* ZnSe: PBE ρ_calc 5.089 g/cc, ⟨d_NN⟩ 2.482 Å, a-axis length 5.733 Å, average nearest-neighbor distance at the 4-coordinate Se site 2.482 Å [experiment: density = 5.26 g/cm³ (300 K), a = 5.668 Å (300 K)]
* CdZnSi₂O₆ [R3]: PBEsol cell volume per atom 9.8 Å^3/atom
* Au9InSn2 [P2]: PBEsol a-axis length 5.655 Å, unit-cell edge length b 5.154 Å, lattice parameter c 7.564 Å, ρ_calc 16.07 g/cc, ⟨d_NN⟩ 2.855 Å, conventional-cell β 95.18 degrees
* vacancy-ordered double perovskite Rb₂PtBr₆: PBEsol bulk modulus K 13 GPa
* B2 CoFe, at 3 gigapascals: LDA (VWN) DOS within ~0.2 eV of E_F 0.821 states/eV per atom, spin polarization ratio near the Fermi energy -67.43 %, largest on-site spin moment 2.642 μ_B [experiment: CoFe (ordered CsCl type, Pm-3m) at ambient pressure: ordered moment = 3.05 μB (for Fe, approximate)]
* BaCaVO4 [I4mm], on the lattice of SrCaVO4: PBE net magnetization 0.12 μB/atom
* SiO2 [P6222], +2.4% biaxial strain in the (10-10) plane: PET-OMat-S (machine-learned potential) cell volume per atom 14.3 Å^3/atom [experiment: unstrained SiO2 (P6222): volume = 13.23 Å³/atom (diffraction)]
* Cd₃S₂Se [P3m1], under biaxial strain of -1% in the (101̄0) plane: Stillinger-Weber (force field) strain energy E_s 2.023 meV per atom, mean in-plane normal stress in the tension-positive convention -1.283 GPa
* LaLu₂ScO₆ [P3m1]: PBE a-axis length 3.637 Å, lattice parameter c 11.63 Å, ρ_calc 7.848 g/cc, ⟨d_NN⟩ 2.228 Å
* rutile VO2 [P42/mnm], +1% biaxial strain in the (001) plane, other dimensions held: r2SCAN (remark: doubtful) ⟨d_NN⟩ 1.909 Å, minimum first-shell distance around O 1.909 Å, maximum distance from O to its first-shell neighbors 1.951 Å
* NbWMo₂Se₈ [Pmm2], under biaxial strain of +3% in the (010) plane: GFN1-xTB (tight binding) cell volume per atom 19.9 Å^3/atom
* anti-Ruddlesden-Popper Ca4Sb2O [I4/mmm], -0.8% biaxial strain in the (001) plane: PBEsol cell volume per atom 24.6 Å^3/atom [experiment: unstrained Ca4Sb2O (I4/mmm): volume = 25.53 Å³/atom (diffraction)]
* Sc₂AlN₃ [Immm], under biaxial strain of +1% in the (001) plane: r2SCAN computed energy gap 0.94 eV
* WSSe [P-6m2]: GW (G0W0 from PBE) computed energy gap 1.20 eV [experiment: WSSe (P3m1): optical gap = 1.9 eV (film, 1 layer, 0 K, photoluminescence)]
* Cd₃BiPAs₂ [P6̄m2]: PET-MAD-S 1.6 (machine-learned potential) (remark: without LO-TO splitting) highest optical phonon frequency at Γ 250 cm⁻¹
* γ-Zn₃P₂O₈, under uniaxial strain of +2% in the [010] direction: PBEsol cell volume per atom 12.4 Å^3/atom [experiment: unstrained Zn3P2O8 (C2/c): volume = 12.80 Å³/atom (diffraction)]
* HfS2 [Fm-3m]: LDA ρ_calc 7.095 g/cc, ⟨d_NN⟩ 2.642 Å, a-axis length 6.101 Å, average nearest-neighbor distance at the 4-coordinate S site 2.642 Å [experiment: HfS2 (P-3m1): density = 6.03 g/cm³]
* Ag₂Co₂AlGaO₆ [Pmm2], ferromagnetic order: PBE DOS within ~0.4 eV of E_F 0.348 states/eV per atom, spin polarization ratio near the Fermi energy -89.80 %, largest on-site spin moment 2.381 μ_B
* TiNiAl2 [Fm-3m]: MACE-MPA-0 (machine-learned potential) Voigt–Reuss–Hill shear modulus 58.56 GPa, aggregate Young's modulus Y (VRH) 155.4 GPa, C11 199.9 GPa, C12 124.7 GPa, C44 78.78 GPa, Poisson's ratio (Hill) 0.327
* SnTe₂, atomically thin sheet: LDA computed energy gap 0.00 eV
* Hg₃SeTe₂ [P3̄m1], cell parameters taken from Pb₃SeTe₂: r2SCAN (remark: doubtful) DOS within ~0.2 eV of E_F 0.618 states/eV per atom
* WS₂, atomically thin sheet, +2.4% equibiaxial in-plane strain: HSE06 computed direct gap E_g,dir 2.103 eV
* NaVS3 [R3c]: SevenNet-0+D3(BJ) (machine-learned potential) cell volume per atom 19.5 Å^3/atom
* PtHgSeTe [P4/mmm]: LDA (remark: doubtful: it includes the strain energy of another functional's geometry) formation energy per atom -0.04 eV per atom